Relaxed structures from a DFT study of Si on Te's site in ZnTe (F-43m)

They can include metastable forms and reference structures, such as a clean host or a free molecule. Learned potentials proposed many of the starting structures, and made any amorphous part.

A periodic cell (SiTe26Zn27, charge +2), relaxed in r2SCAN+rVV10:
54
Lattice="9.1221 0 -9.1221 0 9.1221 -9.1221 9.1221 9.1221 0" pbc="T T T"
Si 10.644 10.567 -16.769
Te 13.667 13.627 -16.737
Te 16.75 16.766 -16.75
Zn 9.133 6.136 -15.218
Zn 12.106 9.412 -15.219
Zn 9.167 12.059 -15.201
Zn 12.169 15.185 -15.219
Te 10.661 7.652 -13.714
Te 7.592 10.59 -13.678
Te 10.653 13.629 -13.705
Te 16.742 13.706 -13.691
Te 13.676 16.691 -13.69
Te 13.73 10.662 -13.64
Zn 6.084 6.088 -12.161
Zn 9.129 9.109 -12.135
Zn 12.177 12.179 -12.129
Te 4.568 10.596 -10.653
Te 16.681 10.644 -10.685
Te 10.659 4.494 -10.617
Te 7.611 7.562 -10.627
Te 13.668 7.582 -10.634
Te 10.643 10.636 -10.638
Te 7.612 13.673 -10.639
Te 13.672 13.712 -10.617
Te 10.609 16.768 -10.608
Zn 9.159 0.252 -9.082
Zn 3.023 6.138 -9.106
Zn 9.144 6.055 -9.117
Zn 6.099 9.111 -9.113
Zn 12.15 9.131 -9.112
Zn 3.014 12.04 -9.065
Zn 9.136 12.166 -9.109
Zn 15.182 12.168 -9.129
Te 7.641 4.487 -7.603
Te 10.646 7.575 -7.602
Te 4.513 7.663 -7.572
Te 7.606 10.633 -7.605
Te 13.674 10.633 -7.605
Te 10.637 13.694 -7.602
Zn 6.073 6.096 -6.078
Zn 9.141 9.135 -6.101
Zn 15.182 9.11 -6.098
Zn 6.113 12.185 -6.083
Zn 12.141 12.161 -6.102
Te 4.546 4.547 -4.581
Te 7.619 7.579 -4.584
Te 10.641 10.63 -4.566
Zn 3.051 6.099 -3.056
Zn 12.152 9.108 -3.058
Zn 9.124 12.175 -3.061
Zn 6.082 3.09 -3.042
Zn 9.126 6.097 -3.035
Zn 6.087 9.073 -3.049
Zn 6.1 6.101 -0.009

A periodic cell (SiTe26Zn27, charge +1, atomic moments summing to 0.5 μB), relaxed in r2SCAN+rVV10:
54
Lattice="9.1221 0 -9.1221 0 9.1221 -9.1221 9.1221 9.1221 0" pbc="T T T"
Zn 15.223 15.228 -18.236
Zn 12.08 12.098 -18.129
Si 10.637 10.58 -16.731
Te 13.674 13.654 -16.718
Te 16.75 16.763 -16.743
Zn 12.078 9.368 -15.256
Zn 9.236 12.095 -15.266
Zn 9.129 6.14 -15.2
Zn 15.221 12.187 -15.179
Zn 12.176 15.208 -15.193
Te 10.671 7.642 -13.698
Te 7.628 10.622 -13.698
Te 13.709 10.647 -13.656
Te 10.653 13.655 -13.688
Te 16.739 13.712 -13.677
Te 13.686 16.728 -13.672
Zn 9.115 3.063 -12.154
Zn 12.174 6.106 -12.164
Zn 6.086 6.103 -12.15
Zn 9.137 9.126 -12.144
Zn 12.186 12.184 -12.14
Zn 9.136 15.226 -12.148
Te 10.657 4.529 -10.612
Te 7.608 7.6 -10.626
Te 13.687 7.594 -10.631
Te 4.54 10.63 -10.608
Te 10.653 10.644 -10.633
Te 16.714 10.64 -10.649
Te 7.616 13.674 -10.629
Te 13.681 13.711 -10.619
Te 10.616 16.761 -10.61
Zn 6.082 3.056 -9.128
Zn 3.038 6.142 -9.106
Zn 9.131 6.081 -9.112
Zn 6.089 9.134 -9.097
Zn 12.166 9.134 -9.11
Zn 9.145 12.173 -9.099
Zn 9.211 0.223 -9.034
Te 7.635 4.519 -7.59
Te 10.651 7.591 -7.594
Te 4.536 7.652 -7.564
Te 7.61 10.647 -7.587
Te 13.685 10.647 -7.599
Te 10.645 13.706 -7.592
Zn 6.082 6.107 -6.076
Zn 9.139 9.139 -6.078
Zn 15.203 9.127 -6.089
Zn 12.152 12.173 -6.087
Te 4.562 4.551 -4.564
Te 7.616 7.592 -4.562
Te 10.643 10.649 -4.551
Zn 3.03 0.007 -3.03
Zn 6.09 3.076 -3.03
Zn 6.093 9.124 -3.035

A periodic cell (SiTe26Zn27, charge +1, atomic moments summing to 0.6 μB), relaxed in r2SCAN+rVV10 with forces of up to 0.13 eV/Å left:
54
Lattice="9.1221 0 -9.1221 0 9.1221 -9.1221 9.1221 9.1221 0" pbc="T T T"
Zn 12.088 12.106 -18.158
Si 10.857 10.406 -16.959
Te 13.691 13.665 -16.76
Te 16.748 16.755 -16.758
Zn 9.128 6.129 -15.213
Zn 12.077 9.309 -15.246
Zn 15.214 12.187 -15.213
Te 10.663 7.632 -13.704
Te 7.598 10.592 -13.679
Te 13.709 10.637 -13.687
Te 10.73 13.699 -13.678
Te 16.74 13.695 -13.703
Te 13.703 16.725 -13.696
Zn 6.106 6.093 -12.178
Zn 9.166 9.114 -12.14
Zn 12.216 12.146 -12.142
Te 13.69 7.601 -10.655
Te 16.725 10.633 -10.674
Te 7.624 13.686 -10.653
Te 10.67 4.538 -10.645
Te 7.611 7.602 -10.645
Te 4.551 10.633 -10.628
Te 10.654 10.654 -10.637
Te 13.691 13.714 -10.643
Te 10.64 16.761 -10.631
Zn 9.17 6.098 -9.155
Zn 15.192 12.144 -9.169
Zn 9.18 0.17 -9.065
Zn 3.048 6.124 -9.126
Zn 6.099 9.129 -9.118
Zn 12.176 9.132 -9.134
Zn 9.139 12.184 -9.112
Te 7.598 4.562 -7.664
Te 10.654 7.606 -7.613
Te 4.535 7.651 -7.591
Te 7.61 10.648 -7.608
Te 13.677 10.656 -7.615
Te 10.648 13.71 -7.609
Zn 3.034 3.064 -6.096
Zn 6.08 6.118 -6.09
Zn 12.216 6.111 -6.136
Zn 15.192 9.121 -6.134
Zn 9.145 9.15 -6.097
Zn 8.947 3.261 -5.868
Te 4.569 4.563 -4.579
Te 7.627 7.599 -4.585
Te 10.656 10.648 -4.567
Zn 0.009 3.061 -3.053
Zn 3.055 6.107 -3.062
Zn 6.099 9.118 -3.065
Zn 12.172 9.124 -3.059
Zn 6.081 3.08 -3.035
Zn 9.143 6.113 -3.043
Zn 6.108 6.109 -0.02

A periodic cell (SiTe26Zn27, charge +1, atomic moments summing to 0.6 μB), relaxed in r2SCAN+rVV10 with forces of up to 0.11 eV/Å left:
54
Lattice="9.1221 0 -9.1221 0 9.1221 -9.1221 9.1221 9.1221 0" pbc="T T T"
Te 13.742 13.689 -16.652
Te 16.776 16.744 -16.736
Si 10.395 10.359 -16.485
Zn 12.12 9.278 -15.274
Zn 9.247 12.133 -15.305
Zn 6.105 9.116 -15.212
Zn 12.156 15.227 -15.171
Te 10.684 7.619 -13.705
Te 7.671 10.624 -13.726
Te 13.703 10.617 -13.674
Te 10.651 13.665 -13.69
Te 16.756 13.691 -13.682
Te 13.713 16.719 -13.679
Zn 6.102 6.08 -12.152
Zn 9.159 9.117 -12.157
Zn 6.147 12.192 -12.195
Zn 12.189 12.176 -12.166
Zn 9.148 15.233 -12.156
Te 10.604 4.548 -10.655
Te 4.623 10.593 -10.679
Te 16.718 10.614 -10.656
Te 7.629 7.593 -10.644
Te 13.698 7.578 -10.63
Te 10.674 10.636 -10.65
Te 7.641 13.679 -10.643
Te 13.697 13.688 -10.64
Te 10.649 16.754 -10.634
Zn 9.207 0.153 -9.084
Zn 6.101 3.049 -9.133
Zn 3.065 6.124 -9.13
Zn 9.121 6.1 -9.081
Zn 6.141 9.117 -9.088
Zn 12.188 9.137 -9.119
Zn 9.174 12.179 -9.123
Zn 6.127 15.22 -9.116
Te 7.622 4.54 -7.594
Te 4.566 7.639 -7.599
Te 10.672 7.6 -7.603
Te 7.651 10.647 -7.604
Te 13.714 10.636 -7.605
Te 10.676 13.701 -7.609
Zn 3.067 3.053 -6.103
Zn 0.028 6.1 -6.082
Zn 6.083 6.113 -6.081
Zn 9.149 9.125 -6.082
Zn 6.138 12.121 -6.037
Te 4.583 4.553 -4.568
Te 7.625 7.596 -4.572
Te 10.669 10.645 -4.58
Zn 12.154 9.114 -3.067
Zn 9.11 12.118 -3.062
Zn 3.062 6.091 -3.042
Zn 6.084 9.101 -3.04
Zn 3.354 3.315 -0.262

A periodic cell (SiTe63Zn64, charge +1, atomic moments summing to 0.5 μB), relaxed in r2SCAN+rVV10:
128
Lattice="-12.1628 0 12.1628 0 12.1628 12.1628 -12.1628 12.1628 0" pbc="T T T"
Zn -6.093 6.092 -0.001
Zn -12.161 9.172 3.032
Te -10.614 10.684 4.529
Te -13.648 13.66 4.529
Te -4.564 4.547 4.551
Te -7.603 7.598 4.56
Zn -3.027 3.041 6.061
Zn -12.166 6.093 6.073
Zn -6.082 6.083 6.077
Zn -15.203 9.13 6.081
Zn -9.125 9.142 6.067
Zn -12.145 12.154 6.08
Zn -6.069 12.159 6.095
Zn -9.106 15.203 6.094
Te -7.61 4.551 7.598
Te -10.646 7.6 7.602
Te -4.563 7.596 7.6
Te -13.68 10.643 7.599
Te -7.602 10.64 7.604
Te -16.724 13.668 7.603
Te -10.643 13.68 7.604
Te -13.678 16.708 7.602
Zn -6.104 3.042 9.136
Zn -15.207 6.085 9.121
Zn -9.129 6.072 9.13
Zn -3.043 6.084 9.119
Zn -18.249 9.13 9.126
Zn -12.164 9.126 9.127
Zn -6.084 9.123 9.122
Zn -15.197 12.161 9.133
Zn -9.121 12.169 9.124
Zn -3.054 12.158 9.107
Zn -12.153 15.203 9.13
Zn -6.083 15.208 9.123
Zn -9.12 18.255 9.135
Te -13.686 7.596 10.642
Te -7.61 7.591 10.648
Te -16.731 10.643 10.649
Te -10.642 10.643 10.643
Te -4.566 10.641 10.641
Te -13.679 13.681 10.646
Te -7.602 13.684 10.64
Te -16.724 16.709 10.648
Te -10.641 16.725 10.648
Te -13.685 19.759 10.642
Te -10.646 4.517 10.671
Te -19.802 13.663 10.68
Zn -12.084 0.231 12.232
Zn -12.167 6.075 12.161
Zn -6.094 6.071 12.167
Zn -15.2 9.128 12.163
Zn -9.127 9.128 12.167
Zn -3.031 9.141 12.161
Zn -21.296 9.174 12.171
Zn -18.255 12.155 12.187
Zn -12.16 12.167 12.167
Zn -6.086 12.17 12.159
Zn -15.196 15.203 12.173
Zn -9.123 15.207 12.161
Zn -12.157 18.258 12.169
Zn -21.387 15.112 12.265
Te -13.65 22.85 13.645
Te -13.647 4.505 13.682
Te -16.725 7.6 13.68
Te -10.645 7.592 13.683
Te -13.683 10.644 13.685
Te -7.603 10.644 13.681
Te -19.812 10.694 13.721
Si -22.811 13.602 13.676
Te -16.722 13.679 13.684
Te -10.643 13.684 13.684
Te -4.562 13.679 13.683
Te -19.795 16.678 13.693
Te -13.679 16.726 13.685
Te -7.607 16.724 13.681
Te -16.725 19.76 13.688
Te -10.643 19.779 13.685
Zn -21.375 12.405 15.146
Zn -24.217 15.108 15.122
Zn -15.192 6.066 15.193
Zn -18.264 9.145 15.199
Zn -12.16 9.128 15.201
Zn -6.088 9.129 15.202
Zn -15.202 12.169 15.207
Zn -9.127 12.165 15.2
Zn -3.035 12.156 15.183
Zn -18.235 15.202 15.219
Zn -12.165 15.207 15.204
Zn -6.09 15.202 15.193
Zn -21.281 18.248 15.207
Zn -15.193 18.254 15.207
Zn -9.13 18.254 15.198
Te -13.676 7.586 16.714
Te -16.722 10.64 16.724
Te -10.646 10.644 16.724
Te -13.685 13.685 16.725
Te -7.608 13.681 16.719
Te -22.795 16.681 16.699
Te -16.72 16.731 16.726
Te -10.647 16.724 16.721
Te -19.762 19.761 16.728
Te -13.675 19.786 16.716
Te -16.721 22.807 16.721
Te -19.738 13.684 16.753
Zn -15.202 9.119 18.238
Zn -9.126 9.129 18.24
Zn -12.168 12.17 18.242
Zn -6.093 12.165 18.236
Zn -15.204 15.209 18.244
Zn -9.133 15.203 18.238
Zn -24.321 18.234 18.235
Zn -18.242 18.251 18.25
Te -13.687 10.637 19.758
Te -16.725 13.685 19.764
Te -10.645 13.68 19.764
Te -19.765 16.731 19.773
Te -13.683 16.729 19.761
Te -22.801 19.76 19.764
Te -16.724 19.769 19.767
Te -19.769 22.805 19.768
Zn -12.166 9.139 21.293
Zn -9.144 12.156 21.291
Zn -12.178 15.205 21.281
Te -13.712 13.679 22.776
Te -16.728 16.728 22.808
Te -19.777 19.786 22.818
Te -22.844 22.844 22.835
Zn -15.209 15.201 24.311

A periodic cell (SiTe26Zn27, charge +1, atomic moments summing to 0.6 μB), relaxed in r2SCAN+rVV10 with forces of up to 0.13 eV/Å left:
54
Lattice="9.1221 0 -9.1221 0 9.1221 -9.1221 9.1221 9.1221 0" pbc="T T T"
Zn 9.201 9.22 -18.198
Te 13.69 13.668 -16.663
Te 16.733 16.727 -16.735
Si 10.382 10.334 -16.491
Zn 12.101 9.272 -15.267
Zn 9.216 12.094 -15.302
Zn 18.236 15.21 -15.205
Te 10.644 7.613 -13.711
Te 7.624 10.61 -13.719
Te 13.685 10.604 -13.669
Te 10.615 13.642 -13.695
Te 16.715 13.683 -13.687
Te 13.673 16.703 -13.684
Zn 12.156 6.093 -12.172
Zn 9.117 9.103 -12.154
Zn 12.157 12.159 -12.169
Zn 15.181 15.19 -12.154
Te 10.57 4.551 -10.664
Te 4.562 10.574 -10.673
Te 10.636 10.623 -10.651
Te 7.584 7.581 -10.644
Te 13.667 7.575 -10.633
Te 16.709 10.606 -10.646
Te 7.588 13.655 -10.642
Te 13.668 13.664 -10.638
Te 10.612 16.714 -10.649
Zn 9.082 6.091 -9.083
Zn 15.204 6.084 -9.118
Zn 6.09 9.101 -9.089
Zn 12.152 9.127 -9.12
Zn 9.13 12.16 -9.125
Zn 15.201 12.154 -9.13
Zn 12.15 15.218 -9.135
Te 7.598 4.522 -7.589
Te 4.528 7.611 -7.6
Te 10.633 7.589 -7.605
Te 7.604 10.631 -7.608
Te 13.68 10.625 -7.608
Te 10.634 13.682 -7.61
Zn 6.05 6.09 -6.082
Zn 12.114 6.087 -6.053
Zn 9.107 9.112 -6.084
Zn 15.187 9.105 -6.09
Zn 12.15 12.161 -6.106
Zn 6.098 12.118 -6.047
Te 4.54 4.541 -4.569
Te 7.587 7.579 -4.573
Te 10.628 10.632 -4.584
Zn 6.09 3.049 -3.069
Zn 12.109 9.093 -3.074
Zn 9.077 12.118 -3.068
Zn 9.096 6.074 -3.044
Zn 6.074 9.098 -3.025
Zn 3.275 3.281 -0.251

A periodic cell (SiTe26Zn27, charge +1, atomic moments summing to 0.6 μB), relaxed in r2SCAN+rVV10:
54
Lattice="9.1221 0 -9.1221 0 9.1221 -9.1221 9.1221 9.1221 0" pbc="T T T"
Zn 15.209 15.214 -18.223
Te 13.679 13.668 -16.659
Te 16.747 16.746 -16.731
Si 10.424 10.4 -16.525
Zn 12.097 9.282 -15.271
Zn 9.233 12.126 -15.292
Zn 9.12 6.107 -15.193
Te 10.656 7.62 -13.695
Te 7.636 10.627 -13.712
Te 13.681 10.609 -13.664
Te 10.623 13.657 -13.673
Te 16.715 13.695 -13.682
Te 13.684 16.716 -13.678
Zn 12.154 6.083 -12.154
Zn 12.163 12.162 -12.154
Zn 9.123 9.114 -12.149
Zn 15.179 9.091 -12.146
Zn 15.186 15.199 -12.143
Te 10.565 4.539 -10.646
Te 7.59 7.592 -10.636
Te 13.663 7.571 -10.619
Te 4.558 10.579 -10.65
Te 10.639 10.63 -10.636
Te 16.692 10.605 -10.646
Te 7.594 13.663 -10.624
Te 13.67 13.676 -10.627
Te 10.614 16.733 -10.626
Zn 9.2 0.154 -9.075
Zn 3.03 6.106 -9.12
Zn 9.079 6.093 -9.078
Zn 6.093 9.104 -9.077
Zn 12.149 9.127 -9.107
Zn 9.133 12.165 -9.105
Zn 15.196 12.159 -9.121
Te 7.595 4.526 -7.581
Te 4.532 7.617 -7.582
Te 10.632 7.588 -7.594
Te 7.604 10.634 -7.592
Te 13.677 10.629 -7.597
Te 10.636 13.69 -7.596
Zn 6.049 6.088 -6.065
Zn 9.109 9.112 -6.072
Zn 15.201 9.12 -6.084
Zn 12.146 12.161 -6.094
Zn 12.126 6.094 -6.041
Zn 6.093 12.13 -6.037
Te 4.541 4.535 -4.554
Te 7.588 7.577 -4.559
Te 10.626 10.634 -4.569
Zn 12.117 9.098 -3.062
Zn 9.066 12.123 -3.06
Zn 6.095 3.056 -3.048
Zn 9.101 6.091 -3.017
Zn 3.211 3.227 -0.182

A periodic cell (SiTe26Zn27, charge +1, atomic moments summing to 0.6 μB), relaxed in r2SCAN+rVV10 with forces of up to 0.18 eV/Å left:
54
Lattice="9.1221 0 -9.1221 0 9.1221 -9.1221 9.1221 9.1221 0" pbc="T T T"
Zn 12.023 12.114 -18.142
Si 10.268 10.879 -16.994
Te 16.681 16.714 -16.769
Te 13.614 13.663 -16.74
Zn 6.111 9.144 -15.205
Zn 9.348 12.121 -15.132
Te 10.565 7.561 -13.703
Te 7.632 10.64 -13.677
Te 13.661 10.692 -13.692
Te 16.686 13.68 -13.708
Te 13.698 16.765 -13.665
Te 10.678 13.73 -13.628
Zn 6.076 6.1 -12.172
Zn 9.109 9.144 -12.13
Zn 6.064 12.155 -12.137
Zn 12.156 12.186 -12.101
Te 10.609 4.535 -10.667
Te 13.659 7.58 -10.667
Te 16.675 10.624 -10.699
Te 7.596 7.596 -10.641
Te 4.504 10.63 -10.589
Te 10.651 10.628 -10.628
Te 7.585 13.66 -10.635
Te 13.704 13.697 -10.619
Te 10.593 16.759 -10.596
Zn 9.108 0.102 -9.062
Zn 9.127 6.092 -9.131
Zn 15.16 6.058 -9.135
Zn 6.097 9.145 -9.133
Zn 12.171 9.116 -9.111
Zn 15.208 12.149 -9.129
Zn 9.113 12.152 -9.125
Zn 12.104 15.187 -9.14
Te 7.704 4.456 -7.611
Te 4.594 7.53 -7.64
Te 10.644 7.593 -7.599
Te 7.6 10.63 -7.597
Te 13.688 10.631 -7.604
Te 10.628 13.654 -7.606
Zn 9.06 15.179 -6.155
Zn 6.138 6.015 -6.066
Zn 12.197 6.128 -6.068
Zn 9.13 9.121 -6.083
Zn 12.152 12.14 -6.093
Zn 6.069 12.19 -6.142
Zn 3.34 8.803 -5.782
Te 4.558 4.522 -4.575
Te 7.598 7.579 -4.573
Te 10.633 10.631 -4.563
Zn 3.042 6.066 -3.059
Zn 6.047 9.105 -3.077
Zn 9.082 12.16 -3.079
Zn 3.014 0.008 -3.019
Zn 9.092 6.11 -2.992

A periodic cell (SiTe26Zn27, charge +2), relaxed in HSE06 with forces of up to 0.11 eV/Å left:
54
Lattice="9.1221 0 -9.1221 0 9.1221 -9.1221 9.1221 9.1221 0" pbc="T T T"
Si 10.817 9.905 -16.895
Te 16.782 16.782 -16.737
Te 13.737 13.718 -16.648
Zn 12.263 9.223 -15.15
Te 10.656 7.652 -13.726
Te 16.742 13.727 -13.692
Te 13.704 16.734 -13.686
Te 7.567 10.594 -13.645
Te 13.738 10.661 -13.638
Te 10.707 13.692 -13.645
Zn 6.094 6.106 -12.157
Zn 9.169 9.138 -12.126
Zn 6.028 12.14 -12.115
Zn 12.183 12.14 -12.104
Te 10.575 4.584 -10.685
Te 16.677 10.654 -10.704
Te 7.614 7.611 -10.645
Te 13.673 7.577 -10.635
Te 4.49 10.548 -10.576
Te 10.653 10.642 -10.613
Te 7.582 13.651 -10.63
Te 13.692 13.702 -10.646
Te 10.64 16.703 -10.645
Zn 18.204 9.217 -9.246
Zn 9.135 6.136 -9.104
Zn 6.129 9.107 -9.074
Zn 12.168 9.108 -9.123
Zn 15.155 12.133 -9.138
Zn 9.124 12.169 -9.109
Zn 12.154 15.18 -9.124
Te 7.561 4.57 -7.662
Te 4.542 7.59 -7.605
Te 10.644 7.61 -7.595
Te 7.619 10.634 -7.588
Te 13.659 10.639 -7.61
Te 10.636 13.684 -7.604
Zn 0.021 6.102 -6.098
Zn 6.049 6.065 -6.053
Zn 12.159 6.142 -6.078
Zn 9.11 9.102 -6.074
Zn 15.179 9.138 -6.125
Zn 6.147 12.152 -6.055
Zn 12.143 12.165 -6.094
Zn 8.766 3.414 -5.719
Te 7.597 7.566 -4.569
Te 10.628 10.629 -4.585
Te 4.538 4.522 -4.55
Zn 3.044 6.106 -3.074
Zn 12.116 9.102 -3.094
Zn 9.108 12.145 -3.101
Zn 9.086 6.067 -3.025
Zn 6.074 9.056 -3.043
Zn 3.327 3.407 -0.27
Zn 6.125 6.12 -0.005

A periodic cell (SiTe26Zn27, charge +1, net moment 1 μB), relaxed in HSE06 with forces of up to 0.15 eV/Å left:
54
Lattice="9.1221 0 -9.1221 0 9.1221 -9.1221 9.1221 9.1221 0" pbc="T T T"
Te 16.752 16.757 -16.755
Si 10.623 10.474 -16.742
Te 13.687 13.671 -16.678
Zn 9.14 6.135 -15.211
Zn 12.14 9.328 -15.201
Zn 15.244 12.175 -15.164
Te 10.679 7.639 -13.699
Te 7.658 10.604 -13.719
Te 10.69 13.678 -13.662
Te 16.741 13.732 -13.681
Te 13.7 16.748 -13.67
Te 13.724 10.666 -13.634
Zn 6.091 6.106 -12.151
Zn 18.222 12.166 -12.183
Zn 9.167 9.12 -12.134
Zn 12.203 12.178 -12.109
Te 16.691 10.653 -10.674
Te 10.614 4.541 -10.627
Te 7.606 7.622 -10.63
Te 13.678 7.582 -10.626
Te 4.518 10.602 -10.586
Te 10.658 10.651 -10.623
Te 7.606 13.654 -10.631
Te 13.692 13.732 -10.615
Te 10.616 16.748 -10.624
Zn 9.159 0.172 -9.112
Zn 12.163 3.114 -9.093
Zn 3.032 6.133 -9.1
Zn 9.126 6.114 -9.111
Zn 6.101 9.122 -9.071
Zn 12.167 9.132 -9.108
Zn 9.146 12.169 -9.095
Zn 15.19 12.166 -9.134
Zn 6.098 15.213 -9.121
Te 7.624 4.535 -7.616
Te 4.532 7.646 -7.559
Te 10.649 7.603 -7.59
Te 13.682 10.648 -7.601
Te 7.616 10.652 -7.583
Te 10.649 13.705 -7.592
Zn 9.17 3.112 -6.062
Zn 6.071 6.094 -6.064
Zn 12.177 6.121 -6.064
Zn 9.129 9.13 -6.074
Zn 15.205 9.12 -6.115
Zn 12.151 12.166 -6.09
Te 4.56 4.536 -4.558
Te 7.61 7.582 -4.563
Te 10.639 10.647 -4.562
Zn 6.085 3.06 -3.032
Zn 3.054 6.093 -3.042
Zn 9.112 6.09 -3.021
Zn 6.083 9.086 -3.033
Zn 12.13 9.117 -3.047

A periodic cell (SiTe26Zn27, charge +2), relaxed in DD-RSH-CAM with forces of up to 0.11 eV/Å left:
54
Lattice="9.1221 0 -9.1221 0 9.1221 -9.1221 9.1221 9.1221 0" pbc="T T T"
Si 10.755 9.935 -16.866
Te 16.791 16.794 -16.747
Te 13.747 13.716 -16.635
Zn 12.261 9.27 -15.121
Te 10.669 7.655 -13.72
Te 7.595 10.575 -13.666
Te 16.75 13.755 -13.691
Te 13.708 16.742 -13.679
Te 13.756 10.69 -13.617
Te 10.722 13.684 -13.645
Zn 6.099 6.118 -12.149
Zn 9.178 9.13 -12.118
Zn 6.034 12.104 -12.126
Zn 12.193 12.152 -12.08
Zn 9.089 15.177 -12.144
Te 10.566 4.566 -10.677
Te 16.636 10.677 -10.744
Te 7.617 7.619 -10.633
Te 13.669 7.555 -10.633
Te 4.485 10.539 -10.57
Te 10.659 10.641 -10.606
Te 7.577 13.633 -10.642
Te 13.689 13.735 -10.632
Te 10.625 16.72 -10.641
Zn 18.162 9.249 -9.286
Zn 9.133 6.13 -9.105
Zn 6.127 9.108 -9.062
Zn 12.167 9.096 -9.122
Zn 15.139 12.138 -9.142
Zn 9.125 12.168 -9.109
Zn 6.138 15.231 -9.128
Zn 12.144 15.206 -9.114
Te 7.567 4.554 -7.671
Te 4.525 7.616 -7.588
Te 10.649 7.598 -7.591
Te 7.625 10.635 -7.585
Te 13.656 10.633 -7.613
Te 10.635 13.689 -7.606
Zn 0.031 6.117 -6.102
Zn 6.037 6.052 -6.064
Zn 12.17 6.141 -6.067
Zn 9.11 9.09 -6.079
Zn 15.179 9.133 -6.131
Zn 12.137 12.161 -6.103
Zn 6.17 12.16 -6.046
Zn 8.81 3.383 -5.754
Te 7.597 7.545 -4.58
Te 10.625 10.625 -4.592
Te 4.545 4.5 -4.55
Zn 3.043 6.081 -3.077
Zn 6.062 9.021 -3.058
Zn 12.109 9.103 -3.095
Zn 9.105 12.148 -3.117
Zn 3.336 3.409 -0.263

A periodic cell (SiTe26Zn27, charge +1, net moment 1 μB), relaxed in DD-RSH-CAM with forces of up to 0.16 eV/Å left:
54
Lattice="9.1221 0 -9.1221 0 9.1221 -9.1221 9.1221 9.1221 0" pbc="T T T"
Te 16.751 16.758 -16.765
Si 10.617 10.453 -16.75
Te 13.691 13.672 -16.671
Zn 9.146 6.146 -15.218
Zn 12.159 9.336 -15.175
Zn 9.184 12.24 -15.184
Zn 15.255 12.179 -15.161
Te 10.689 7.641 -13.699
Te 7.666 10.604 -13.727
Te 10.7 13.681 -13.657
Te 16.747 13.747 -13.683
Te 13.703 16.756 -13.668
Te 13.742 10.68 -13.617
Zn 6.09 6.106 -12.15
Zn 6.084 12.169 -12.155
Zn 18.22 12.17 -12.19
Zn 9.17 9.117 -12.134
Zn 12.208 12.181 -12.097
Zn 9.111 15.201 -12.146
Te 16.671 10.663 -10.694
Te 10.611 4.54 -10.628
Te 7.603 7.627 -10.629
Te 13.674 7.575 -10.623
Te 4.509 10.603 -10.578
Te 10.659 10.653 -10.624
Te 7.605 13.647 -10.633
Te 13.689 13.747 -10.606
Te 10.607 16.745 -10.628
Zn 9.128 0.165 -9.145
Zn 12.157 3.122 -9.082
Zn 3.025 6.145 -9.092
Zn 9.124 6.115 -9.111
Zn 6.099 9.121 -9.066
Zn 12.168 9.129 -9.11
Zn 9.147 12.168 -9.095
Zn 15.184 12.168 -9.135
Zn 6.096 15.202 -9.121
Te 7.627 4.53 -7.617
Te 10.649 7.604 -7.59
Te 7.616 10.654 -7.582
Te 13.681 10.65 -7.602
Te 10.648 13.709 -7.593
Te 4.528 7.653 -7.546
Zn 6.072 6.084 -6.07
Zn 12.18 6.127 -6.062
Zn 9.129 9.129 -6.073
Zn 15.206 9.119 -6.12
Zn 12.149 12.165 -6.091
Te 4.562 4.53 -4.559
Te 7.614 7.575 -4.57
Te 10.637 10.649 -4.561
Zn 3.052 6.082 -3.042
Zn 6.082 9.063 -3.036
Zn 12.126 9.116 -3.046
